Simulation summary

Crystal & Space group & Case & Method & Remark & Result & experimental value \\
\hline
B20 CoSi & P213 & Fe substituting for Co, 25% Fe & DFT-HSE06 & doubtful: the moment doesn't fit the electron count, so bands are partly filled on this k-mesh & theoretical HOMO-LUMO energy gap ΔE_HL 0.000 eV; net μ_spin per cell 1.667 μ_B; largest local magnetic moment (spin contribution) 1.113 μ_B & - \\
TiO2 & P3221 & - & DFT-PBEsol & - & mean atomic volume 19.7 Å3/atom & TiO2 (P42/mnm): volume 10.38 Å³/atom (diffraction) \\